According to PET-OMat-S+D3(BJ) (machine-learned potential), AgAuBr2 (P3m1) has a lowest ω_opt(Γ) (< 0 if imaginary) of -65.40 cm⁻¹.
At the PBEsol level, ordered VSn₀.₅Ge₀.₅ (Pmmm) shows a formation enthalpy of 0.07 eV atom⁻¹.
According to PBEsol, Al₂NP (Pmn2₁) has a V/N of 14.6 Å³/atom.
At the MACE-MPA-0 (machine-learned potential) level, Ba2ZrNbO6 (P4/mmm) (started as P4/mmm) shows a V/N of 14.9 Å³/atom.
At the PBEsol level, NbIrAl₂ (I-4m2) shows a density of states within about 0.2 eV of the Fermi energy of 0.643 states/eV per atom and an average vF of 3.213 10⁵ m/s.
At the PBE0 level, ordered ScIn₀.₅Al₀.₅O₃ (P-6m2) shows a calculated energy gap of 4.83 eV.
According to LDA, Pd₃Fe (Pm-3m) (same cell size and shape as Ni₃Fe) has a net magnetic moment μ of 0.90 μB/atom. In the lab, unstrained Pd3Fe (phase not stated) shows a saturation moment per atom of 1.09 μB (atomically ordered, extrapolated to 0 K and infinite field, magnetic induction).
At the GLLB-SC level, Ge₃Hf₃N₈ (P-6) shows a me* of 0.34 m₀.
According to PET-OMAD-S (machine-learned potential), Nb₃Al₅ (Pmmm) has a V/N of 16.1 Å³/atom.
According to PBEsol, SnSiGe2 (P31m) (-1.5% biaxial strain in the (0001) plane) has a lattice strain perpendicular to the (0001) planes of 0.644 %.
At the PET-MAD-S 1.6 (machine-learned potential) level, In4AsSb3 (P-4m2) shows a formation enthalpy of -0.26 eV atom⁻¹.
At the PBE+D3(BJ) level, trigonal Te (P3₁21) (+1.5% (0001) biaxial strain) shows a lowest ω_opt(Γ) (< 0 if imaginary) of 83.40 cm⁻¹.
According to r²SCAN, Li₂CrO₃ (Cc) has a density of states within about 0.4 eV of the Fermi energy of 0.349 states/eV per atom, a near-EF spin polarization of 100 % and a max. atomic spin moment ms of 1.794 μB.
At the LDA level, rock-salt KF shows a Poisson's ratio (Voigt–Reuss–Hill average) of 0.292, a longitudinal acoustic velocity (polycrystalline average) of 5.064 km s⁻¹, a transverse wave speed cT in a polycrystalline solid of 2.746 km s⁻¹ and a θD from elastic constants of 353.4 K. In experiments on KF (Fm-3m), the Poisson's ratio is 0.28, the longitudinal speed of sound is 4.63 km/s (rock salt, polycrystal), the transverse speed of sound is 2.548 km/s (NaCl structure, polycrystal, derived from elastic constants and density, VRH average) and the Debye temperature is 336 K (measured at about half the Debye temperature).
At the PET-OMat-S (machine-learned potential) level, Zr2AgC (P63/mmc) (+0.5% biaxial strain in the (0001) plane) shows a strain energy per atom of 0.567 meV per atom and a direction-averaged in-plane stress σip (positive for tension) of 1.037 GPa.
At the MACE-MPA-0 (machine-learned potential) level, TiTaGe2Si2 (F222) (+1.6% biaxial strain in the (001) plane) shows a strain energy per atom of 8.165 meV per atom and a direction-averaged in-plane stress σip (positive for tension) of 5.193 GPa.
At the GFN1-xTB (tight binding) level, rock-salt AlP shows a bulk modulus B0 of 88 GPa. In the lab, AlP (F-43m) shows a bulk modulus of 95 GPa.
At the r²SCAN level, ThGeO₄ (I4₁/a) (+1.5% (001) biaxial strain) shows a unit cell dimension a of 5.229 angstrom, a c of 11.37 angstrom, a volumetric mass density of 7.874 g/cm³, an average distance from each atom to its closest neighbor of 1.885 angstrom, a shortest bond length from Ge to its first coordination sphere of 1.778 angstrom and a longest Ge bond length in the first coordination shell of 1.778 angstrom. Experimentally, unstrained ThGeO4 (I41/a) has a = 5.138, c = 11.537 Å (powder diffraction refinement). Experimentally, unstrained ThGeO4 (scheelite (α), I41/a) has a density of 8.05 g/cm³ (X-ray density).
At the PBEsol level, TaPtSi₄ (Amm2) shows a V/N of 14.4 Å³/atom.
According to PET-MAD-S 1.6 (machine-learned potential), a sheet of BiSbTe3 (remark: without LO-TO splitting) has a maximum zone-center phonon frequency (no LO-TO splitting) of 176 cm⁻¹.
According to PBE, ordered Hf₀.₅Zr₀.₅MoN₂ (P-6m2) (+1% (0001) biaxial strain) has a unit cell dimension a of 2.994 angstrom, a c of 23.27 angstrom, a volumetric mass density of 9.515 g/cm³, an average distance from each atom to its closest neighbor of 2.220 angstrom, a shortest bond length from Hf to its first coordination sphere of 2.321 angstrom and a longest Hf bond length in the first coordination shell of 2.322 angstrom.
At the PBE level, rhombohedral Cr2Se3 (R-3) (-1.2% biaxial strain in the (0001) plane) shows a unit cell dimension a of 6.268 angstrom, a c of 17.80 angstrom, a volumetric mass density of 5.607 g/cm³, an average distance from each atom to its closest neighbor of 2.513 angstrom, a shortest bond length from Cr to its first coordination sphere of 2.507 angstrom and a longest Cr bond length in the first coordination shell of 2.565 angstrom. In experiments on unstrained Cr2Se3 (M (monoclinic, I2/m), C2/m), the density is 5.84 g/cm³ (X-ray density). In experiments on unstrained Cr2Se3 (R-3), a = 6.25, c = 17.28 Å (diffraction).
According to PW91, ordered Sn₀.₁₂₅Ge₀.₁₂₅Si₀.₇₅ (R3m) has a formation enthalpy of 0.08 eV atom⁻¹.
According to PBE, ZrWTe8 (P422) has a calculated energy gap of 0.00 eV.
At the GFN1-xTB (tight binding) level, W₇Nb (P-4m2) (-0.8% uniaxial strain parallel to [100]) shows a V/N of 17.3 Å³/atom.
At the WC level, Ba₂ZrSnO₆ (P4/mmm) (+1% uniaxial strain parallel to [100]) shows a V/N of 14.6 Å³/atom.
At the LDA level, AgIn (P4/mmm) (+3.6% (001) biaxial strain) shows a lowest ω_opt(Γ) (< 0 if imaginary) of 82.86 cm⁻¹.
According to HSE06@PBE, ordered W₀.₅Mo₀.₅O₃ (P2₁) (-3% (001) biaxial strain) has a calculated energy gap of 2.84 eV.
At the LDA level, Mg₂Cd₄Se₃Te₃ (P3m1) shows a V/N of 29.4 Å³/atom.
At the PBE level, purple plague (AuAl2) (Fm-3m) (at 16 GPa) shows a density of states within about 0.2 eV of the Fermi energy of 0.278 states/eV per atom and an average vF of 11.28 10⁵ m/s.
According to revTPSS, fcc Pd has a V/N of 14.6 Å³/atom. As measured, it has a volume of 14.75 Å³/atom (diffraction).
According to PBEsol, ordered PbS₀.₂₅Te₀.₇₅ (Pm) has a V/N of 31.6 Å³/atom.